First-principles data

crystal, space group, system, functional, remark, result, measured
CoRu2W, P4/mmm, lattice parameters set to TaRu2Co values, PBE, -, total magnetic moment per atom 0.1 μB/atom, -
InSbNi2O6, R3, -, CHGNet 0.3.0 (machine-learned potential), without LO-TO splitting, highest Γ-point phonon frequency 575 cm⁻¹, "highest zone-centre phonon = 702 cm⁻¹ (single crystal, 300 K, polarized Raman scattering)"
BP (boron phosphide), P63/mmc, -, PET-OMAD-S (machine-learned potential), -, volume 10 Å^3/atom, BP (F-43m): volume = 11.77 Å³/atom (diffraction)
ordered SrZr0.5Ti0.5O3, P4/mmm, -, PBE, -, Voigt–Reuss–Hill shear modulus 97.52 GPa; polycrystalline Young's modulus (Hill) 243.2 GPa; elastic constant C11 288.6 GPa; elastic constant C12 110.7 GPa; elastic constant C13 83.90 GPa, -
ZnCs4Cl6, Im-3m, -, PBEsol, -, length of lattice vector a 9.587 angstrom; ρ 3.052 g cm⁻³; nearest-neighbor distance averaged over all atoms 2.827 angstrom; minimum first-shell coordination distance d_min of Cs 3.391 angstrom; largest Cs–ligand distance in the first coordination shell 3.391 angstrom, -
Cu4PtRuCo2, P4mm, -, PBE, -, volume 13 Å^3/atom, -
In2TeP, Imma, -, r2SCAN+D3(BJ), -, length of lattice vector a 6.959 angstrom; unit-cell edge length b 7.111 angstrom; cell parameter along the c axis 8.674 angstrom; ρ 6.007 g cm⁻³; nearest-neighbor distance averaged over all atoms 2.758 angstrom; minimum first-shell coordination distance d_min of P 2.688 angstrom, -
CaMnO3, Pnma, spins alternating (110) planes, r²SCAN, -, ρ 4.612 g cm⁻³; nearest-neighbor distance averaged over all atoms 1.980 angstrom, -
ordered In0.75Al0.25P0.5As0.5, Pmm2, +1.5% biaxial strain parallel to (001), PBE, -, volume 27 Å^3/atom, -
InGa5N6, C2/m, -, PBEsol, -, volume 10 Å^3/atom, -
Ni6CoMn, P4/mmm, -, LDA, -, total magnetic moment per atom 1.0 μB/atom, -
CrZn3Cs2P4, C222, -, PBE, -, maximum spin magnetic moment on a single atom 1.880 μB, -
CuAgZr4, C2/m, under uniaxial strain of +2.25% in the [010] direction, r²SCAN, -, volume 20 Å^3/atom, -
Ag5CuSn2, Pmm2, -, MACE-MPA-0 (machine-learned potential), -, B_0 68 GPa, -
RuSbBr6, P-31m, lattice parameters set to RuIrBr6 values, PBE+D3(BJ), -, nearest-neighbor distance averaged over all atoms 2.569 angstrom; average distance from the Sb site to its 6 nearest neighbors 2.737 angstrom, -
Ti3WTe8, Imm2, -, PET-OMAD-S (machine-learned potential), doubtful: it includes the strain energy of another functional's geometry, enthalpy of formation -0.5 eV per atom, -
InAg, Pm, "+1.6% equibiaxial strain in (001), other strain components zero", r²SCAN, -, nearest-neighbor distance averaged over all atoms 2.909 angstrom; minimum first-shell coordination distance d_min of In 2.890 angstrom; largest In–ligand distance in the first coordination shell 4.134 angstrom, -
zinc-blende Sn0.5Ge0.5, -, -, PBEsol, -, volume 28 Å^3/atom, -
Sn2CoRu, P21, "+1% equibiaxial strain in (010), other strain components zero", PBE, -, maximum spin magnetic moment on a single atom 0.981 μB; energy difference ΔE with respect to the unstrained lattice 2.993 meV atom⁻¹; direction-averaged in-plane stress σ_ip (positive for tension) 2.876 GPa, -
HfGe2Si3N8, C2, -2% biaxial strain in the (001) plane, r²SCAN, -, energy difference ΔE with respect to the unstrained lattice 12.14 meV atom⁻¹; direction-averaged in-plane stress σ_ip (positive for tension) -8.833 GPa, -
InSr2PO6, Fm-3m, -, PBE+D2, -, volume 12 Å^3/atom, -
Pt2Ge, P63/mmc, lattice parameters set to Ni2Ge values, PBE, -, average DOS within approximately ±0.2 eV of the Fermi level 0.438 states/eV per atom, -
TiLi5NAs2, P4/mmm, -, WC, -, average DOS within approximately ±0.2 eV of the Fermi level 0.155 states/eV per atom, -
CuBiO3, R-3c, -, SevenNet-0 (machine-learned potential), -, B_0 92 GPa, -